DFT results

- C7H10O5 in P21: r2SCAN+D3(BJ) unit cell dimension a 5.167 Å, cell parameter along the c axis 9.621 Å, volumetric mass density 1.514 g/cc, mean NN distance 1.144 Å, β (conventional cell) 93.65 °, shortest O–neighbor distance in the first coordination shell 0.988 Å
- AsSb2Te4 in R-3m: r2SCAN+rVV10 unit cell dimension a 4.347 Å, cell parameter along the c axis 38.88 Å, volumetric mass density 6.490 g/cc, mean NN distance 2.987 Å
- CsInI3 in R-3, +1.5% biaxial strain in the (0001) plane: GGA-PBEsol unit cell dimension a 8.650 Å, cell parameter along the c axis 20.43 Å, volumetric mass density 4.731 g/cc, mean NN distance 3.225 Å, shortest Cs–neighbor distance in the first coordination shell 4.088 Å, maximum distance from Cs to its first-shell neighbors 4.562 Å
- Y3GaO6 in Cmc21: r²SCAN unit cell dimension a 8.850 Å, cell length b 11.10 Å, cell parameter along the c axis 5.408 Å, volumetric mass density 5.407 g/cc, mean NN distance 2.034 Å, shortest Y–neighbor distance in the first coordination shell 2.194 Å; vs measured: a = 8.843, b = 11.098, c = 5.398 Å (powder, 295 K, X-ray diffraction, on the paper's own axes)
- A15 Cr3Rh in Pm-3n: r²SCAN unit cell dimension a 4.593 Å, volumetric mass density 8.873 g/cc, mean NN distance 2.364 Å, shortest Rh–neighbor distance in the first coordination shell 2.568 Å, maximum distance from Rh to its first-shell neighbors 2.568 Å; vs measured: a = 4.656 Å (β A15, annealed at 1200 °C)
- RuTi6W5 in Immm: r²SCAN unit cell dimension a 4.447 Å, cell length b 6.364 Å, cell parameter along the c axis 13.29 Å, volumetric mass density 11.54 g/cc, mean NN distance 2.698 Å
- Ag2LiNbSe4 in P-42m: GGA-PBEsol unit cell dimension a 6.010 Å, cell parameter along the c axis 6.296 Å, volumetric mass density 4.611 g/cc, mean NN distance 2.499 Å
- Al3GaInSb5 in R3m, +1.5% biaxial strain in the (0001) plane: HSE unit cell dimension a 4.481 Å, cell parameter along the c axis 53.63 Å, volumetric mass density 4.671 g/cc, mean NN distance 2.687 Å, shortest In–neighbor distance in the first coordination shell 2.784 Å, maximum distance from In to its first-shell neighbors 2.829 Å
- ThCr2Si2-type As2BaRh2: r²SCAN unit cell dimension a 4.053 Å, cell parameter along the c axis 13.03 Å, volumetric mass density 7.646 g/cc, mean NN distance 2.644 Å, shortest As–neighbor distance in the first coordination shell 2.447 Å, maximum distance from As to its first-shell neighbors 2.447 Å; vs measured: a = 4.053, c = 12.77 Å (tetragonal ThCr2Si2 type, single crystal X-ray diffraction)
- Ge6Hf4Pt7 in Im-3m, at 2.5 GPa: r²SCAN unit cell dimension a 8.241 Å, volumetric mass density 14.92 g/cc, mean NN distance 2.650 Å, average distance from the Hf site to its 12 nearest neighbors 2.934 Å
- CuNb2Se6 in C2/m: r2SCAN+rVV10 unit cell dimension a 12.67 Å, cell length b 3.391 Å, cell parameter along the c axis 10.53 Å, volumetric mass density 6.025 g/cc, mean NN distance 2.492 Å, β (conventional cell) 118.3 °
- AlCr4Ga in P4/nmm: r²SCAN (remark: doubtful: the cells may be in different spin or electronic states, so their differences needn't come from the stated change) unit cell dimension a 2.939 Å, cell parameter along the c axis 17.09 Å, volumetric mass density 6.857 g/cc, mean NN distance 2.444 Å
- Ti5Ru6 in Immm, +2% biaxial strain in the (100) plane: r²SCAN unit cell dimension a 4.201 Å, cell length b 6.195 Å, cell parameter along the c axis 13.01 Å, volumetric mass density 8.296 g/cc, mean NN distance 2.602 Å, shortest Ru–neighbor distance in the first coordination shell 2.590 Å
- YTiF6 in Fm-3m: r²SCAN unit cell dimension a 8.283 Å, volumetric mass density 2.930 g/cc, mean NN distance 1.995 Å
- In7Te10 in R32, at 6 GPa: r²SCAN unit cell dimension a 14.20 Å, cell parameter along the c axis 18.32 Å, volumetric mass density 6.477 g/cc, mean NN distance 2.726 Å, shortest Te–neighbor distance in the first coordination shell 2.691 Å, maximum distance from Te to its first-shell neighbors 2.820 Å; vs measured: In7Te10 (R32) at ambient pressure: a = 14.873, c = 18.91 Å (diffraction)
- C14H8Hg2I4S6 in P-1, +0.75% biaxial strain in the (001) plane: HSE06+D3 unit cell dimension a 8.187 Å, cell length b 8.412 Å, cell parameter along the c axis 10.48 Å, volumetric mass density 3.262 g/cc, mean NN distance 1.533 Å, shortest Hg–neighbor distance in the first coordination shell 2.539 Å; vs measured: C14H8Hg2I4S6 (P-1): a = 7.863, b = 8.193, c = 10.465 Å (single crystal, 100 K, single-crystal X-ray diffraction, on the paper's own axes)
- PbRh2Sn3 in Fmm2: r²SCAN unit cell dimension a 5.779 Å, cell length b 9.279 Å, cell parameter along the c axis 9.100 Å, volumetric mass density 10.47 g/cc, mean NN distance 2.806 Å
- Al2FeMgRh4 in P4/mmm: r²SCAN unit cell dimension a 4.241 Å, cell parameter along the c axis 6.009 Å, volumetric mass density 8.383 g/cc, mean NN distance 2.588 Å
- Au2Ga2Pd3 in C2/m, -3% uniaxial strain along [001]: r²SCAN (remark: doubtful: the cells may differ in a second way, such as a distortion that only some of them made, so their differences needn't come from the stated change) unit cell dimension a 8.265 Å, cell length b 3.998 Å, volumetric mass density 12.65 g/cc, mean NN distance 2.575 Å, shortest Pd–neighbor distance in the first coordination shell 2.504 Å, maximum distance from Pd to its first-shell neighbors 3.420 Å
- C14H18Ag2Cl4N2 in C2/m: HSE06+D3 unit cell dimension a 17.72 Å, cell length b 6.813 Å, cell parameter along the c axis 8.116 Å, volumetric mass density 2.057 g/cc, mean NN distance 1.302 Å, β (conventional cell) 109.5 °
- Co8Hf in I4/mmm, spins alternating (001) planes: GGA-PBEsol unit cell dimension a 7.515 Å, cell parameter along the c axis 3.485 Å, volumetric mass density 10.97 g/cc, mean NN distance 2.371 Å
- Mo8NbW2 in C2/m: r²SCAN unit cell dimension a 13.07 Å, cell length b 4.480 Å, cell parameter along the c axis 6.904 Å, volumetric mass density 11.65 g/cc, mean NN distance 2.724 Å, β (conventional cell) 120.0 °
- GePb4S4Se in R3m: HSE unit cell dimension a 4.152 Å, cell parameter along the c axis 51.90 Å, volumetric mass density 7.127 g/cc, mean NN distance 2.848 Å
- RuSiZr in Pnma: r²SCAN unit cell dimension a 6.508 Å, cell length b 4.095 Å, cell parameter along the c axis 7.266 Å, volumetric mass density 7.561 g/cc, mean NN distance 2.569 Å, shortest Ru–X distance (X any atom) 2.436 Å